DFT results

1. Sb2S3 (space group Cm): r²SCAN cell volume per atom 27.8 Å³/atom [experiment: Sb2S3 (Pnma): volume = 24.25 Å³/atom (173 K, diffraction)]